First-principles data

ScNiSi (Pnma) | the RPA on the volume (on r²SCAN's orbitals) | equilibrium volume V_0 within the random phase approximation (RPA) 14.90 Å3/atom [lab value: volume = 14.81 Å³/atom (diffraction)]
α-Ga4GeO8 (C2/m) | DFT-r2SCAN | magnetic moment 0.00 μ_B/atom
P2Te3 (No. 12) | r²SCAN+rVV10 | calculated density 5.31 g/cc | energy relative to the most stable decomposition products 142 meV atom⁻¹ | atomisation energy per atom 2.77 eV/atom
CeCsS2 (No. 166) | r²SCAN+rVV10 (remark: the magnetic order is undecided) | maximum on-site magnetic moment 0.99 μ_B | magnetisation μ_0M 0.09 T | min(E_non-FM) − E_FM 0.0 meV per magnetic atom
PbFCl-type ClFSr | AFQMC on cohesion (against r²SCAN) | change in cohesive energy on going from DFT to auxiliary-field QMC -0.02 eV/atom
FKO6Te3 (No. 148) | DFT-r2SCAN | magnetic moment 0.00 μ_B/atom
ordered Cd0.5Zn0.5Te (No. 115) | r²SCAN+rVV10 | bulk modulus 47 GPa
Co8MgSc3 (10-17) (No. 160) | DFT-r2SCAN | surface energy per unit area 2.13 J m-2
C4Ta2Ti3 (No. 12) | the RPA on the bulk modulus (on r²SCAN's orbitals) | B_RPA 229 GPa
AlH5Sr (No. 57) | DFT-r2SCAN | V/N 10.4 Å3/atom [lab value: volume = 10.49 Å³/atom (diffraction)]
anti-Ruddlesden-Popper OP2Sr4 | DFT-HSE06 | calculated band-gap energy 1.92 eV
Co2La2O3S2 (No. 139) | DFT-r2SCAN | formation energy per atom -2.24 eV/atom
ordered ZnSe0.75S0.25 (102) (No. 121) | DFT-r2SCAN | surface energy per unit area 0.45 J m-2
cubic O3SnSr (No. 221) | DFT-r2SCAN | magnetic moment 0.00 μ_B/atom
CaCoLa2O6 (No. 148) | DFT-HSE06 | calculated band-gap energy 3.03 eV
ferroelectric LiTaO3 (R3c) | DFT-r2SCAN | ion-clamped dielectric constant (r²SCAN) 4.62 [lab value: electronic permittivity = 4.5 (single crystal, in the basal plane, 300 K, infrared reflectivity fit)]
ZnBeO2 (I-42d) | the RPA on the bulk modulus (on r²SCAN's orbitals) | B_RPA 185 GPa
CaGeO3 wollastonite (No. 2) | DFT-r2SCAN | formation energy per atom -2.52 eV/atom [lab value: formation enthalpy = -1280 kJ/mol (298 K, thermochemical tables)]
anti-Ruddlesden-Popper Ba4OSb2 (No. 139) | DFT-r2SCAN | formation energy per atom -1.79 eV/atom
BaCuK (No. 164) | DFT-r2SCAN | formation energy per atom -0.02 eV/atom
Fe4Ge3Mn (No. 6) | DFT-r2SCAN | formation energy per atom -0.01 eV/atom
α-Ga2O3 (No. 167) | DFT-r2SCAN | bulk modulus 235 GPa [lab value: bulk modulus = 220 GPa (powder, synchrotron X-ray diffraction in a diamond-anvil cell)]
CaIn (Pm-3m), (321) surface | DFT-r2SCAN (remark: perhaps lowered by a distortion) | surface energy per unit area 0.73 J m-2
chalcopyrite CuGaS2 (No. 122) | DFT-r2SCAN | magnetic moment 0.00 μ_B/atom